{"compound": "triclinic Ca3Be2F10", "space_group": "P-1, triclinic", "method": "r²SCAN+rVV10", "D_calc [g/cc]": 3.06, "formation energy ΔEcp relative to the most competing phases [meV per atom]": 80, "energy of cohesion [eV/atom]": 5.48}
{"compound": "β-GaAlO3", "method": "r²SCAN+rVV10", "formation energy per atom [eV/atom]": -2.73}
{"compound": "elpasolite caesium sodium bismuth chloride", "method": "vdW-DF3-opt2", "atomic volume [Å³ per atom]": 31.3, "observed": "volume 31.87 Å³/atom (298 K, diffraction)"}
{"compound": "orthorhombic CaLaAgSi2", "space_group": "Cmcm, orthorhombic", "method": "r2SCAN", "formation energy per atom [eV/atom]": -0.59}